Calculated properties

MACE-MPA-0 (machine-learned potential) gives a neutral Se vacancy (site 3 of 3) in Zn7Se6Te (Imm2) (28-atom cell, from the pure elements) a formation energy E_f of 3.52 eV.
hybrid DFT (HSE06) predicts that the K3F2Br (100) surface (Immm) (4.3 Å film) has a γ_surf of 0.24 J/m².
hybrid DFT (HSE06) predicts that a 2D sheet of Ti2SiAsTe2 has an electron work function of 4.81 eV.
DFT (PBEsol) predicts that the (11-20) surface of Ta2C (P-31m) (10.7 Å film) has an average DOS within approximately ±0.2 eV of the Fermi level of 0.727 states/eV per atom.
r²SCAN+SOC predicts that the (001) surface of Sc5Rh6Ga (Immm) (20.0 Å film) has an average DOS within approximately ±0.2 eV of the Fermi level of 0.461 states/eV per atom.
r²SCAN+SOC gives a neutral Nb vacancy in AuPt9Nb2 (P4/mmm) (24-atom cell) an average DOS within approximately ±0.4 eV of the Fermi level of 0.732 states/eV per atom.
DFT (LDA) predicts that Cl incorporated on the N sublattice (site 2 of 3) in Ti8N4O (P-4m2) (1 in 8) has an average DOS within approximately ±0.4 eV of the Fermi level of 0.650 states/eV per atom.
rVV10 gives 4Ha-TaSe2 an atomic volume of 22.8 Å³ per atom. When TaSe2 (P63/mmc) is measured, the volume is 21.75 Å³/atom (diffraction).
hybrid DFT (HSE06) gives the Pd2AsTe (11-20) surface (P-6m2) (7.9 Å film) (remark: doubtful: it includes the strain energy of another functional's geometry) a γ_surf of 0.48 J/m².
HSEsol predicts that Sb incorporated on the Mo sublattice (site 1 of 3) in Mo5WN6 (R32) (1 in 20) has an average DOS within approximately ±0.4 eV of the Fermi level of 0.372 states/eV per atom.
DFT (r2SCAN) predicts that the (101) surface of Pt4Sn (I4/m) (10.2 Å film) has a nearest-neighbor distance averaged over all atoms of 2.625 Å, a slab thickness d between the centres of the outermost atoms of 8.788 Å and a minimum distance between any two atoms of 2.534 Å.
EAM (force field) predicts that the (100) surface of WPtAu (P4/nmm) (9.7 Å film) has a γ_surf of 2.07 J/m².
DFT (r2SCAN) predicts that Ni incorporated on the Rh sublattice (next to 1 As, 2 Rh and 5 Sn) in Sn3Rh4As (Pm) (1 in 16) has an a-axis length of 5.779 Å, a unit cell dimension b of 3.745 Å, a cell length c of 6.558 Å, a mean distance between the dopant and its 8 nearest neighbours of 2.666 Å and a per-atom volume change ΔV/V0 of -0.501 %.
r²SCAN+SOC predicts that the AlCuZr (11-20) surface (P-6m2) (4.2 Å film) has a γ_surf of 1.90 J/m².
DFT (r2SCAN) gives a neutral Pd vacancy (11-fold site) in Pd5AuAs (P4/mmm) (28-atom cell, from the pure elements) a formation energy E_f of 1.10 eV.
HSE06+D3 predicts that Cu2SnBr6 (R-3) has a calculated min. direct gap of 1.629 eV.
HSEsol gives the AgSrBa2 (100) surface (Pnma) (8.5 Å film) a calculated bandgap energy of 0.00 eV.
hybrid DFT (HSE06) gives Bi4Pt2Ni2Ti3 (C2) a ΔHf of -0.51 eV/atom.
hybrid DFT (HSE06) gives Si substituting for As (site 1 of 3) in GaAl6As7 (R3) (1 in 28) (remark: doubtful: it includes the strain energy of another functional's geometry) a substitution energy of 2.62 eV.
DFT (r2SCAN) predicts that the (010) surface of Ga2Al3P4As (Imm2) (7.8 Å film) has a calculated min. direct gap of 2.062 eV.
r²SCAN+rVV10 gives the Ni5FeMn4 (101) surface (P4/mmm) (10.7 Å film) a net magnetic moment μ of 2.29 Bohr magnetons per atom.
DFT (PBEsol) predicts that a (10-10) film of ZrTiMn4 (about 12 Å thick, with Cr for the outermost Mn) has a net magnetic moment μ of 0.06 Bohr magnetons per atom.
hybrid DFT (HSE06) predicts that the FeMgRb2H6 (11-20) surface (P-3m1) (6.0 Å film) has a γ_surf of 0.30 J/m².
DFT (r2SCAN) gives Mn incorporated on the Rh sublattice in BiRhS2 (R-3m) (25% Mn) an a-axis length of 3.527 Å, a cell length c of 24.37 Å, a mean distance between the dopant and its 6 nearest neighbours of 2.412 Å and a per-atom volume change ΔV/V0 of 0.392 %.
DFT (LDA) gives the (100) surface of Hf2TiGe2 (P4/mbm) (10.3 Å film) an electron work function of 3.67 eV.
DFT (r2SCAN) predicts that the ordered In0.2Ga0.8Sb (100) surface (I-4) (14.7 Å film) has an EA of 4.05 eV.
hybrid DFT (HSE06) gives La incorporated on the Sr sublattice in Pt3SrP (C2/m) (1 in 6) (remark: doubtful: the cells may differ in a second way, such as a distortion that only some of them made, so their differences needn't come from the stated change) a substitution energy of -1.45 eV.
PET-OMAD-S (machine-learned potential) gives ordered Li2SiSe2.5S0.5 (Cm) an atomic volume of 22.0 Å³ per atom.
r²SCAN+SOC gives HgLiKF6 (P312) a ΔHf of -1.93 eV/atom.
PBEsol+SOC predicts that Fe incorporated on the Mg sublattice (site 2 of 3) in wadsleyite (Mg2SiO4) (1 in 16) has a total spin moment ms of the cell of 3.996 μ_B, a maximum spin magnetic moment on a single atom of 3.535 μ_B and a highest atom-resolved orbital moment mL in absolute value of 0.087 μ_B.
PET-OMat-S (machine-learned potential) predicts that a neutral Hg vacancy (next to 4 Te) in Zn2HgSeTe2 (P3m1) (36-atom cell, from the pure elements) has a formation energy E_f of 0.83 eV.
PET-OMat-S (machine-learned potential) predicts that ordered Ba0.5Ca0.5As (P-62m) has a ΔHf of -1.03 eV/atom.